alpha-MoNa$_{2}$O$_{4}$ | r2SCAN+rVV10 | mean atomic volume: 13.1 Å3/atom; vs experiment: volume = 13.50 Å³/atom (298 K, diffraction)
K$_{2}$O$_{4}$Zn$_{3}$ (C2/c) | r²SCAN | E$_{f}$: -1.59 eV/atom
Cl$_{2}$OTa (C2/m) | r²SCAN | high-frequency dielectric constant: 4.46 | wavenumber of the softest optical phonon: 63 cm⁻¹ | ω$_{max}$(Γ) with LO–TO splitting: 858 cm⁻¹ | greatest of the three principal refractive indices: 2.33 | largest principal Born effective charge of Ta: 9.17 e
K3Bi2(PO4)3 (C2/c) | r²SCAN (remark: without LO-TO splitting) | maximum zone-center phonon frequency (no LO-TO splitting): 1085 cm⁻¹
Cl$_{5}$Li$_{3}$NbO (Cmmm) | r2SCAN+rVV10 | wavenumber of the softest optical phonon: -109 cm⁻¹ | ω$_{max}$(Γ) with LO–TO splitting: 777 cm⁻¹
BaPtAs (P-6m2) | r²SCAN | calculated E$_{gap}$: 0.00 eV
Ca$_{2}$CdPt (Fm-3m) | r²SCAN | ⟨ε$_{2}$^inter⟩ (λ = 800–2500 nm): 5.4 | mean absorption cross section per unit volume of a small sphere in water at wavelengths from 700 to 1350 nm: 7.7 μm² per μm³ | mean absorption cross section per unit volume of a small sphere in water at wavelengths from 400 to 700 nm: 36.0 μm² per μm³
AsB$_{2}$NaO$_{6}$ (P-31c) | r²SCAN | mean atomic volume: 9.8 Å3/atom
MoTcCH (R3m) | r²SCAN | E$_{f}$: -0.03 eV/atom
β-B$_{2}$O$_{3}$ (Cmc2$_{1}$) | r²SCAN | high-frequency dielectric constant: 2.89 | wavenumber of the softest optical phonon: 289 cm⁻¹ | ω$_{max}$(Γ) with LO–TO splitting: 1537 cm⁻¹ | wavenumber span over which the real part of the dielectric function ε$_{1}$ is negative, within 770 to 1250 cm⁻¹: 120 cm⁻¹
Ba3AsBr3 (P2/m) | r²SCAN | ε$_{∞}$ (r2SCAN): 4.55
BaN$_{4}$Th$_{2}$Zn (P-3m1) | r²SCAN | high-frequency dielectric constant: 6.93